First-principles data

Experimentally, Cu2GeSe3 (Imm2) has a band gap of 0.78 eV. When monoclinic Cu2GeSe3 (copper germanium selenide) [Cm] is calculated with N12-SX, the calculated bandgap is 0.00 eV.
When trigonal NbWZr2S8 (niobium tungsten zirconium sulfide) [P3m1] (at 1 GPa) is calculated with GFN1-xTB (tight binding), the calculated bandgap is 0.00 eV.
Experimentally, unstrained PdCu3 (Fm-3m) has a band gap of 0 eV (a metal, no gap). When Cu3Au-type PdCu3 (+0.75% uniaxial strain along [110]) is calculated with r2SCAN, the calculated bandgap is 0.00 eV.
We ran WC on HfBi [P63/mmc] and found that its calculated bandgap is 0.00 eV.
As measured, C18H12N2O2 (P-1) has an optical gap of 2.1 eV (film, UV-Vis absorption onset). We ran HSE06+D3(BJ) on triclinic C18H12N2O2 [P-1] and found that its calculated bandgap is 1.90 eV.
We ran PBEsol on rhombohedral Zr5Cd2C3 (zirconium cadmium carbide) [R-3m] and found that its calculated bandgap is 0.00 eV.
When rhombohedral Ca4AgAu2Bi intermetallic [R-3m] is calculated with r2SCAN+SOC, the calculated bandgap is 0.00 eV.
We ran PBEsol on monoclinic LiSeAsS [Cm] and found that its calculated bandgap is 0.42 eV.
When rhombohedral Rb2KAu3Bi2 intermetallic [R-3m] is calculated with HSE06, the calculated bandgap is 1.51 eV.
When monoclinic MnRhCl6 (manganese rhodium chloride) [C2] (spins 120° spiral) is calculated with HSE06, the calculated bandgap is 1.39 eV.
As measured, unstrained GeO2 (amorphous) has an optical gap of 5.6 eV (absorption edge, fused glass). When orthorhombic GeO2 (germanium dioxide) [Pbca] (on the lattice of TiO2) is calculated with r2SCAN, the calculated bandgap is 1.55 eV.
We ran PBEsol on orthorhombic Pb2Sn4MgCdTe8 [Fmmm] and found that its calculated bandgap is 0.00 eV.